First-principles data

Q: What does PET-OMAD-S (machine-learned potential) give for TlGaS2 (space group I4/mcm) (remark: without LO-TO splitting)?
A: The maximum zone-center phonon frequency (no LO-TO splitting) is 368 cm^-1.

Q: What does WC give for a two-dimensional (2D) nanosheet of CdI2 (+1.5% in-plane biaxial strain)?
A: The ionization potential (IP) is 6.37 eV.

Task: estimate the PET-MAD-S 1.6 (machine-learned potential) result for Ga4AsSb3 (space group P-43m, No. 215).
Answer: Voigt–Reuss–Hill shear modulus 31.70 GPa, E_Hill 79.13 GPa, elastic modulus C11 81.04 GPa, elastic modulus C12 37.97 GPa and elastic modulus C44 41.09 GPa

Task: estimate the GGA-PBE result for a two-dimensional (2D) nanosheet of CoBr2.
Answer: magnetization M 1.00 μB/atom

Task: estimate the GGA-PBEsol result for Cs2SrSnCl6 (space group P4/mmm).
Answer: min. optical phonon freq. at Γ (imag. as negative) -54.38 cm^-1

Task: estimate the RPBE result for CuAl (space group Pm-3m, No. 221).
Answer: volume 13.8 Å³/atom
When CuAl (C2/m) is measured, the volume is 14.03 Å³/atom (diffraction).

Q: What does GGA-PBEsol give for AlNbO2 (space group R-3m)?
A: The volume is 10.5 Å³/atom.

Q: What does GFN1-xTB (tight binding) give for InGaN2 (space group P3m1, No. 156) (-1% equibiaxial strain in (0001))?
A: The min. optical phonon freq. at Γ (imag. as negative) is 78.84 cm^-1.

Q: What does GGA-PBE give for L10 MnPd (space group P4/mmm) (remark: not the ground state)?
A: The average Fermi velocity is 5.893 10⁵ m/s, the spin polarization P close to the Fermi level is -37.96 %, the maximum atom-resolved spin moment is 3.950 μ_B, the Drude ħω_p (rms average over x, y and z) is 5.988 eV, the unscreened plasma energy in the basal plane is 5.378 eV and the ωp ∥ c is 7.050 eV.
In experiments on MnPd (CuAuI type, P4/mmm), the ordered moment is 4.4 μB (for Mn, 298 K, neutron diffraction).

Task: estimate the PET-OMat-S (machine-learned potential) result for TaNbC2 (space group P-6m2, No. 187) (optimized at 5 GPa from an initial P3m1 cell).
Answer: volume 13.0 Å³/atom

Task: estimate the GGA-PBEsol result for Sn3Si7 (space group Imm2, No. 44) (at the lattice parameters of Ge3Si7) (remark: doubtful).
Answer: electronic density of states near the Fermi level (within about 0.2 eV) 0.036 states/eV per atom

Task: estimate the optB86b-vdW result for MoGeSi (space group I4mm, No. 107).
Answer: E_form -0.29 eV/atom

Q: What does DFT-LDA give for Ba2TiSnO6 (space group P4/mmm, No. 123) (under biaxial strain of -2.25% in the (001) plane, other dimensions fixed)?
A: The strain-induced change in total energy is 19.31 meV per atom and the ⟨σ∥⟩ (tension positive) is -11.33 GPa.

Task: estimate the GGA-PBEsol result for InGa5SbAs5 (space group P3m1, No. 156) (+1% equibiaxial strain in (0001)).
Answer: volume 24.9 Å³/atom

Task: estimate the GGA-PBEsol result for rokühnite (H4FeO2Cl2).
Answer: magnetization M 0.44 μB/atom
In experiments on it, the saturation moment per atom is 0.4722 μB (in a saturating field, 4 K, static-field magnetization).

Q: What does GFN1-xTB (tight binding) give for CSi3 (space group P-4m2, No. 115) (remark: without LO-TO splitting)?
A: The maximum zone-center phonon frequency (no LO-TO splitting) is 524 cm^-1.